Calculated properties

Sb4STe5, neutral Sb vacancy (site 3 of 4) in a sheet, 20-atom cell by HISS (remark: doubtful) -> work function 5.55 eV
ordered Hf<sub>0.5</sub>Zr<sub>0.5</sub>Ge [Pmc2<sub>1</sub>], Ga atom occupying a Ge lattice site (next to 2 Ge, 4 Hf and 3 Zr), 1 in every 16 substituted by r²SCAN -> substitution energy -0.03 eV
KSnF<sub>3</sub> [R-3], (10-11) slab, 16.0-Å-thick slab by SevenNet-0 (machine-learned potential) -> surface energy 0.30 J/m2
Sc<sub>6</sub>PtSe<sub>5</sub> [C2/m], (010) slab, 11.5-Å-thick slab by HSE06 -> calculated band gap 0.25 eV
Fe<sub>4</sub>IrAl<sub>5</sub>, slab cut parallel to the (110) plane, ca. 8 Å thick, outermost aluminum exchanged for indium by BEEF-vdW -> density of states within about 0.2 eV of the Fermi level 0.802 states/eV per atom, spin polarisation near the Fermi level -31.56 %, largest spin moment on one atom 2.189 μB
Mo<sub>3</sub>VS<sub>6</sub>Se<sub>2</sub> [P-6m2], Cl atom occupying a S lattice site (site 2 of 3), 1 in every 18 substituted by rVV10 -> substitution energy 0.97 eV
Ag<sub>2</sub>Cu<sub>7</sub> [C2/m], (100) slab, 5.2-Å-thick slab by EAM (force field) -> surface energy 1.20 J/m2
NaMnSi2O6 [C2/c] by r²SCAN -> lattice constant a 9.516 Å, lattice constant b 8.605 Å, lattice constant c 5.367 Å, density 3.601 g/cm³, mean distance to the nearest neighbour 1.716 Å, β of the conventional cell 105.0 °; vs expt.: a = 9.513, b = 8.621, c = 5.354 Å (295 K, on the paper's own axes), density = 3.61 g/cm³ (namansilite (pyroxene))